Cs4HFI2 in Cmmm, #65 by PET-MAD-S 1.6+D3(BJ) (machine-learned potential) -> shear modulus (Hill average) 6.57 GPa, Young's modulus (Hill average) 16.66 GPa, highest zone-centre vibration of the computed cell 646.4 cm⁻¹
rock-salt MgSe in Fm-3m, neutral Mg vacancy, 32-atom cell by r²SCAN -> mean outward shift of the defect site's first shell of neighbours 0.064 Å, largest shift of a host atom 0.064 Å
ScBSe3(100) slab in I-4m2, #119, 3.6 Å thick film by GGA-PBEsol -> electron affinity 4.69 eV
tantalum tungsten molybdenum nitride (TaW2MoN4) in P3m1, #156, (11-20) surface, 5.7 Å thick film by GGA-PBE -> mean distance to the nearest neighbour 2.078 Å, distance between the film's outermost nuclei 4.099 Å, shortest distance between two atoms 2.052 Å
Mo2V2SeTe7 in P3m1, #156 by HSE -> largest spin moment on one atom 1.380 μB
beta-molybdenum ditelluride by r²SCAN+D3(BJ) -> lattice constant a 6.328 Å, lattice constant b 3.501 Å, lattice constant c 13.91 Å, density 7.580 g/cm³, mean distance to the nearest neighbour 2.733 Å, β of the conventional cell 92.95 ° [observed: a = 6.327, b = 3.475 Å (1T' monoclinic, XRD, on the paper's own axes), density 7.67 g/cm³ (β, monoclinic)]
ZrAsBr in P3m1, #156 by PET-OMAD-S+D3(BJ) (machine-learned potential) -> formation energy -1.04 eV per atom
cobalt, (0001) surface slab, ca. 14 Å thick, outermost cobalt exchanged for nickel by GGA-PBE -> mean distance to the nearest neighbour 2.462 Å, height between the outermost atoms 12.01 Å, distance from a replaced site to the nearest atom of the rest of the film 2.459 Å
carbon, substitutional B atom in a sheet, 3.12% B substitution by LDA -> calculated gap between filled and empty levels 0.000 eV
beta-hafnium nitride iodide, two-dimensional (2D) nanosheet, 2-layer by r²SCAN -> electron affinity 4.02 eV
alpha-silicon nitride by revPBE -> calculated widest gap near the Fermi level 4.774 eV, calculated gap between filled and empty levels 4.774 eV [observed: optical gap 5.6 eV (powder, diffuse reflectance edge)]
YHfFe4 in F-43m, neutral Y vacancy, 24-atom cell by GGA-PBEsol -> density of states within about 0.4 eV of the Fermi level 0.982 states/eV per atom, spin polarisation near the Fermi level -7.30 %, net spin moment of the cell 22.82 μB, largest spin moment on one atom 1.914 μB
Ti3Pt3Ge2Si in P3m1 by GGA-PBE -> volume 17.6 Å³ per atom
rutile vanadium dioxide in P4_2/mnm, #136 by PET-OMat-S (machine-learned potential) (remark: doubtful: it relaxed to a cell whose proportions differ from the given one's by over 8%) -> volume 10.3 Å³ per atom [observed: volume 9.77 Å³/atom (diffraction)]
hafnium zirconium nitride (Hf5ZrN6) in C2/m, #12 by r²SCAN -> density of states within about 0.4 eV of the Fermi level 0.291 states/eV per atom
indium gallium selenide (In3GaSe4) in Pm, #6, two-dimensional (2D) nanosheet, thickness 1 layer by PBE0@PBE -> calculated band gap 2.98 eV
scandium gallium aluminum oxide (ScGaAl2O6) in R3, #146, neutral Al antisite on the Ga site, vs. pure elements, 40 atoms/cell by rSCAN (remark: doubtful: it includes the strain energy of another functional's geometry) -> formation energy -2.97 eV
hafnium zirconium selenide (HfZr4Se10) in R-3m, #166, neutral Se vacancy (site 5 of 5), vs. pure elements, 45 atoms/cell by PET-MAD-S 1.6 (machine-learned potential) -> formation energy 0.17 eV
intermetallic Ni3Cu(100) slab in I4/mmm, #139, 5.3 Å thick film by PET-OMat-S (machine-learned potential) -> surface energy 2.25 J/m²
lutetium niobate(110) slab in I4_1/amd, #141, 10.1 Å thick film by GGA-PBE (remark: doubtful: it includes the strain energy of another functional's geometry) -> surface energy 0.77 J/m²
alpha-sodium aluminate, neutral Na vacancy, +1.2% biaxial epitaxial strain on (0001) (ordered-phase indexing), 28-atom simulation cell, elemental phases as reference by PBE+rVV10L (remark: doubtful: it includes the strain energy of another functional's geometry) -> formation energy 3.59 eV
C15 YIr2 in Fd-3m by optB86b-vdW (remark: doubtful: the average over energy may be far from the value at the Fermi level itself, and can even change the other way) -> density of states within about 0.4 eV of the Fermi level 0.747 states/eV per atom
Ge2SSe in P2_1/m, #11 by rVV10 -> bulk modulus 30 GPa
CoNi3Si4 in R3, Ga substituting for Si (next to 1 Co, 6 Ni and 6 Si), 1 in 16 by GGA-PBE -> density of states within about 0.4 eV of the Fermi level 0.344 states/eV per atom
SiSn(001) slab in Pmma, #51, film thickness: 6.0 Å, termination: H by GGA-PBE -> electron affinity 3.83 eV
perovskite potassium zinc fluoride in Pm-3m, #221, neutral K vacancy, 35 atoms per supercell by GGA-PBEsol (remark: doubtful) -> net spin moment of the cell 0.003 μB, largest spin moment on one atom 0.000 μB
Nb2AsP in Imm2 by GGA-PBEsol (remark: doubtful) -> density of states within about 0.2 eV of the Fermi level 0.199 states/eV per atom
CdSe2O5 in C2/c, (001) surface, 7.8 Å film by PET-MAD-S 1.6 (machine-learned potential) -> surface energy 0.28 J/m²
In2AlGaO6 in Pm by r²SCAN -> mean electron effective mass 0.26 electron masses
TaSnS3Se in Pm by r²SCAN+D3(BJ) -> volume 23.0 Å³ per atom
magnesium germanium nitride in R-3m, #166 by GGA-PBE -> lattice constant a 2.992 Å, lattice constant c 15.03 Å
B1 calcium oxide(110) slab, 6.8 Å thick film by PBE0@PBE -> electron affinity 0.97 eV [observed: CaO (Fm-3m): electron affinity 0.8 eV (approximate)]